Calculated properties

Compound	Space group	measured	Method	Remark	Result
GaTe2Tl	I4/mcm	a = 8.43, c = 6.858 Å (TlSe type, 298 K, X-ray powder diffraction)	PBE0	-	cell parameter a 8.582 Å; c-axis length 6.888 Å
L21 GeRu2Ti	-	-	r²SCAN+rVV10	-	average volume per atom 13.7 Å^3/atom
CsErZnTe3	Cmcm	band gap = 2.12 eV (orthorhombic, approximate)	revPBE	4f levels left out	computed min. direct gap 1.51 eV
alamosite (O3PbSi)	-	a = 11.195, b = 7.037 Å (single crystal, single-crystal X-ray diffraction, on the paper's own axes)	MS2	-	cell parameter a 11.198 Å; b-axis lattice constant 7.034 Å; c-axis length 12.971 Å; interaxial angle β 119.59 deg
zinc-blende InSb	F-43m	shear modulus = 24.2 GPa (zincblende, isotropic polycrystal average), Young's modulus = 61.9 GPa (zincblende, isotropic polycrystal average), Poisson's ratio = 0.298 (isotropic average of measured elastic constants), C11 = 67.2 GPa (zincblende, 298 K), C12 = 36.7 GPa (zincblende, 298 K)	MS2	-	rigidity modulus μ of the isotropic aggregate 20.7 GPa; E (polycrystalline average) 53.3 GPa; isotropic Poisson ratio ν 0.286; elastic stiffness coefficient c11 59.9 GPa; elastic stiffness coefficient c12 32.4 GPa; elastic stiffness coefficient c13 32.4 GPa
zircon-type O4PTb	-	-	r2SCAN	of the electrons alone, at long wavelengths	Δn 0.102
Br4Ti	Pa-3	-	revPBE	it relaxed far from the starting structure	computed min. direct gap 2.94 eV
Ba2InSbSe5	Cmc21	-	HSE06+D3	-	computed min. direct gap 2.10 eV